Computed values

Ca2CuO3 (dicalcium cuprate) in No. 47 was studied in r2SCAN meta-GGA, where its formation energy from the elements equals -2.40 eV per atom.

Within r2SCAN meta-GGA, Be3PN in No. 24 is found to have a formation energy from the elements of -0.55 eV per atom.

Fe2PdP in No. 121 was studied in r2SCAN meta-GGA, where its maximum atomic magnetic moment μ_max equals 2.64 μB, its magnetization equals 1.13 T, its absolute value of the spin polarization at EF equals 29 % and its FM stabilisation energy against the most favourable competing order equals 93.2 meV per magnetic atom.

Within r2SCAN meta-GGA, Y3Pt4Si4 in No. 71 is found to have a mean atomic volume of 17.7 Å3/atom.

K3O(N3) in No. 127 was studied in r2SCAN+rVV10, where its mean atomic volume equals 19.3 Å3/atom.

Within r2SCAN meta-GGA, NpZrB4 in No. 191 is found to have a mean atomic volume of 11.0 Å3/atom.

CuMnGaO4 in No. 15 was studied in r2SCAN meta-GGA, where its maximum atomic magnetic moment μ_max equals 3.23 μB, its magnetization equals 0.00 T and its FM stabilisation energy against the most favourable competing order equals -2 meV per magnetic atom.

Within DFT (PBE), NaVCl3 in No. 182 is found to have a mean atomic volume of 24.0 Å3/atom.

Within r2SCAN meta-GGA, epsilon-iron carbide is found to have a mean atomic volume of 10.2 Å3/atom. When Fe3C (Pnma) is measured, the volume is 9.66 Å³/atom (60 K, diffraction).

Within r2SCAN meta-GGA, TaFeGe in Ima2 (no spin) is found to have a formation energy from the elements of -0.12 eV per atom.

Within DFT (PBEsol), Li8Bi2O7 in No. 8 is found to have a density of 4.80 g/cm³.

cubic perovskite CsHgF3 in No. 221 was studied in r2SCAN+rVV10, where its elastic shear modulus equals 20 GPa and its Young's modulus equals 54 GPa.